[HSE06@PBE] cubic diamond (carbon), at 16 GPa: calculated E_gap = 5.39 eV [expt.: C (diamond, Fd-3m) at ambient pressure: band gap = 5.5 eV (300 K)]
[SevenNet-l3i5 (machine-learned potential)] Hf1 N2 Sc1 (P4/mmm), 1 + 1 superlattice: mean atomic volume = 11.5 Å³/atom
[GGA-PBEsol] Al3 As2 P1 (P3m1), +1% biaxial strain in the (10-10) plane: cell parameter along the c axis = 9.823 Å, density = 3.233 g/cm³, mean nearest-neighbor separation = 2.422 Å, shortest Al nearest-neighbour distance = 2.389 Å, maximum first-shell Al–neighbour separation r_max = 2.477 Å, out-of-plane strain normal to (10-10) = -0.683 %
[GGA-PBEsol] antifluorite magnesium stannide (Fm-3m): mean atomic volume = 25.5 Å³/atom [expt.: volume = 25.73 Å³/atom (diffraction)]
[PET-OMAD-S (machine-learned potential)] Au2PdIn (P3m1): formation energy per atom = -0.11 eV/atom
[WC] gallium phosphide (GaP), at 4 GPa: electron effective mass m* = 0.31 m0 [expt.: GaP (F-43m): electron mass = 0.25 m_e (n-type, cyclotron mass, B along [100], pulsed-field cyclotron resonance)]
[PET-OMAD-S (machine-learned potential)] Hf1 N2 Ti1 (P4/mmm): mean atomic volume = 10.4 Å³/atom
[PET-OMat-S (machine-learned potential)] strontium disilicide (SrSi2) (P-3m1): C44 = 49.11 GPa, Poisson's ratio (Hill) = 0.210, longitudinal wave velocity of the polycrystalline aggregate = 5.574 km s⁻¹, vt (polycrystal) = 3.375 km s⁻¹, Debye temperature from elastic wave velocities = 387.3 K [expt.: SrSi2 (P4332): Debye temperature = 380 K (polycrystal, from elastic constants, quoted from Hashimoto et al.)]
[r²SCAN] Al1 B1 P2 (P3m1), -1% biaxial strain in the (11-20) plane: electron effective mass m* = 0.29 m0
[GLLB-SC] rock-salt calcium sulfide (Fm-3m), -0.75% biaxial strain in the (001) plane (remark: doubtful): electron effective mass m* = 0.43 m0
[GFN1-xTB (tight binding)] 2H-SiC (P63mc), -2.25% biaxial strain in the (10-10) plane (remark: without LO-TO splitting): maximum zone-center phonon frequency (no LO-TO splitting) = 766 cm^-1 [expt.: unstrained SiC (3-layer polytype, F-43m): highest zone-centre phonon = 795 cm⁻¹ (Raman)]
[LDA] Li2ClF (P4/mmm): mean atomic volume = 11.9 Å³/atom
[GGA-PBEsol] B1 zinc oxide, at 12 GPa: electron effective mass m* = 0.21 m0 [expt.: ZnO (phase not stated) at ambient pressure: electron mass = 0.275 m_e (6 K, cyclotron resonance)]
[LDA] As1 K1 Sn1 (P6_3mc): formation energy per atom = -0.42 eV/atom
[GGA-PBEsol] lanthanum scandate (LaScO3) (P-6m2), on the lattice of LaLuO3: VRH shear modulus G = 22.35 GPa, E_Hill = 61.61 GPa, C11 = 132.9 GPa, C12 = 71.48 GPa, C13 = 20.44 GPa
[GGA-PBEsol] niobium (Nb): compression modulus = 183 GPa [expt.: bulk modulus = 170 GPa (polycrystal, 293 K)]